DFT results

With r2SCAN+rVV10, we obtain for Ti6Sn4W3MoO32 [P1] a bulk elastic modulus of 114 GPa.
With r2SCAN+rVV10, we obtain for Li4HgCdSn2S8 [P-4, tetragonal] a rigidity modulus of 16 GPa and a Young's modulus of 42 GPa.
With r2SCAN+rVV10, we obtain for ZnIn2(P2S6)2 [P2/c, monoclinic] a bulk elastic modulus of 30 GPa.
Calculations on TiWS [P4/nmm] (no spin) with vdW-DF3-opt2 yield a heat of formation of -0.91 eV atom⁻¹.
With r²SCAN, we obtain for Zn3Be8GaTe12 [P1, triclinic] an energy separation between the highest and second-highest valence bands at the VBM k-point of 1.04 eV, a closest approach in energy of the top valence band to the next lower band around the VBM of 0.81 eV and an energy separation between the VBM and the opposite-spin valence band edge of 0.00 eV.
Calculations on the (11-1) Na3Sr2CaIn3O9 surface [C2, monoclinic] with r²SCAN yield a surface energy of 0.85 J m-2.
With r2SCAN+U, we obtain for Sr3Fe2O6 [R-3c, rhombohedral] a net magnetic moment μ of 0.00 μB/atom.
With r2SCAN+rVV10, we obtain for Pb3Ti2SnO12 [P-1, triclinic] a bulk elastic modulus of 170 GPa.
Calculations on Cd2SnGeN4 [I-42m] with r2SCAN+rVV10 yield a calculated bandgap energy of 0.00 eV.
With r2SCAN+U+rVV10, we obtain for the (113) NaCrF6 surface [P4_2/mcm, tetragonal] a surface energy of 0.30 J m-2.
Calculations on HgIn2GeN4 [I-42m, tetragonal] with HSE yield a calculated bandgap energy of 0.61 eV.
Calculations on SrPtO3 [R-3, rhombohedral] with r²SCAN yield a mass per unit volume of 7.80 g/cm^3, an E_compound − E_competing phases of 103 meV/atom and a cohesion energy of 4.82 eV atom⁻¹.
Calculations on the (110) Ba2CaH6 surface [Fm-3m, cubic] with r²SCAN (remark: perhaps lowered by a distortion) yield a surface energy of 0.15 J m-2.
Calculations on the (111) YPd surface [Cmcm, orthorhombic] with r²SCAN yield a surface energy of 1.12 J m-2.
With r2SCAN+U, we obtain for Zn3CoO4 [Pmn2_1, orthorhombic] a rigidity modulus of 40 GPa and a Young's modulus of 110 GPa.
With r²SCAN, we obtain for Ni35IrTe24 [Pm, monoclinic] (remark: the magnetic order is undecided) a net magnetic moment μ of 0.00 μB/atom.
With r²SCAN, we obtain for the (001) Ti8N9 surface [C2/m, monoclinic] a surface energy of 1.17 J m-2.
Experiment gives Sn3O4 (P21/c) a band gap of 2.61 eV (nanostructure, diffuse reflectance). Calculations on tritin tetroxide [P2_1/c, monoclinic] with HSE yield a calculated bandgap energy of 2.76 eV.
Calculations on LaBiO4 [P2/c, monoclinic] with r²SCAN yield a mass per unit volume of 7.63 g/cm^3, an E_compound − E_competing phases of 17 meV/atom and a cohesion energy of 5.09 eV atom⁻¹.
With r2SCAN+D4, we obtain for Y6GeTe5 [P-3m1, trigonal] a heat of formation of -1.51 eV atom⁻¹.
With r2SCAN+rVV10, we obtain for the (011) In2SbAs surface [P2_12_12_1, orthorhombic] a surface energy of 0.58 J m-2.
With r²SCAN, we obtain for Lu2MgSiO6 [P2_1/c, monoclinic] a mass per unit volume of 8.22 g/cm^3, an E_compound − E_competing phases of 65 meV/atom and a cohesion energy of 6.63 eV atom⁻¹.
With r²SCAN, we obtain for BeB16N16 [P3m1] a heat of formation of -1.20 eV atom⁻¹.
With HSE, we obtain for Al2Cr4O9 [P-3c1, trigonal] a net magnetic moment μ of 0.00 μB/atom.